DFT results

hybrid DFT (HSE06) predicts that Cu3AsS4 [Pmn21] has a calculated E_g of 1.29 eV. In the lab, it shows a band gap of 1.28 eV (powder, diffuse reflectance absorption edge).
hybrid DFT (HSE06) gives Cu3ScSe3 [No. 148] a calculated E_g of 1.68 eV.
GW (G0W0 from HSE06) gives Rb4HgS3 [No. 9] a calculated E_g of 3.79 eV.
hybrid DFT (HSE06) predicts that LiAlTiO4 [No. 95] has a calculated E_g of 4.72 eV.
hybrid DFT (HSE06) gives Bi2S6O21 [P-1] a calculated E_g of 6.02 eV.
DD-r²SCANH with spin-orbit coupling predicts that RbCu2Br3 [No. 63] has a calculated E_g of 4.61 eV.
hybrid DFT (HSE06) predicts that LiMgVO4 [No. 63] has a calculated E_g of 5.06 eV. Experiment gives LiMgVO4 (Cmcm) a band gap of 3.43 eV (powder, UV-Vis diffuse reflectance).
DFT (r2SCAN) predicts that Mn5CuGa4 [No. 123] has a calculated E_g of 0.00 eV.